Calculated properties

Task: estimate the r2SCAN+SOC result for tetragonal In2Cu2Co2TiZr in P-4m2, No. 115 (biaxially strained by +1.6% in the (110) plane).
Answer: electronic density of states near the Fermi level (within about 0.2 eV) 0.893 states/eV per atom, strain energy per atom 3.949 meV/atom and direction-averaged in-plane stress σip (positive for tension) 2.727 GPa

Task: estimate the r²SCAN result for rhombohedral ordered Sn0.4Si0.2Ge0.4 in R3m, No. 160 (pressure: 6 GPa).
Answer: cell parameter a 4.105 Å, c lattice constant 50.89 Å, calculated density 5.510 g/cc, average nearest-neighbour interatomic distance 2.476 Å, shortest bond length from Sn to its first coordination sphere 2.513 Å and first-shell Sn bond distance (max.) 2.727 Å

Q: What does MACE-MPA-0 (machine-learned potential) give for Zr2MoAu in Fm-3m?
A: The B0 is 167 GPa.

Q: What does OFR2 give for monoclinic NbWS2Te2 in Cm, No. 8?
A: The electronic density of states near the Fermi level (within about 0.4 eV) is 0.457 states/eV per atom.

Task: estimate the PBEsol result for rhombohedral Ga2In3AsSb4 in R3m, No. 160 (lattice parameters set to In3Al2AsSb4 values).
Answer: frequency of the lowest Γ-point optical mode (negative values denote imaginary frequencies) 27.04 1/cm

Task: estimate the HSE06 result for triclinic AlPOSe3 in P1, No. 1.
Answer: calculated min. direct gap 3.128 eV and hole eff. mass (directional harmonic avg.) 1.146 m₀

Task: estimate the HSE06 result for cubic Al3Co5 in Im-3m, No. 229.
Answer: mean atomic volume 12 A^3/atom

Task: estimate the HSE06 result for cubic Ru3VB in Pm-3m, No. 221.
Answer: electronic density of states near the Fermi level (within about 0.2 eV) 0.351 states/eV per atom

Q: What does HSE06 give for Hf3TiPd2 in P4mm?
A: The B0 is 137 GPa.

Task: estimate the r²SCAN result for orthorhombic hafnium monosilicide in Cmcm, No. 63 (remark: without LO-TO splitting).
Answer: highest optical phonon frequency at Γ 418 1/cm

Q: What does HISS give for monoclinic CuTe2S in Cm, No. 8?
A: The calculated electronic band gap is 0.0 eV.

Task: estimate the WC result for cubic InCu4Ca in F-43m, No. 216 (-1.5% uniaxial strain parallel to [001]).
Answer: electronic density of states near the Fermi level (within about 0.2 eV) 0.481 states/eV per atom

In experiments on TiO2 (I41/amd), the volume is 11.36 Å³/atom (diffraction).
Task: estimate the PBEsol result for anatase (titania).
Answer: mean atomic volume 11 A^3/atom

Q: What does r²SCAN give for tetragonal NiSrSi in P4/nmm, No. 129 (biaxially strained by +1% in the (001) plane)?
A: The mean atomic volume is 24 A^3/atom.

Task: estimate the r2SCAN+D3(BJ) result for trigonal PtZrHfS6 in P3m1, No. 156 (biaxially strained by +0.75% in the (0001) plane).
Answer: mean atomic volume 21 A^3/atom

Q: What does revPBE0 give for trigonal In5AlAs3Bi3 in P3m1, No. 156 (-1% uniaxial strain parallel to [11-20])?
A: The calculated min. direct gap is 0.535 eV.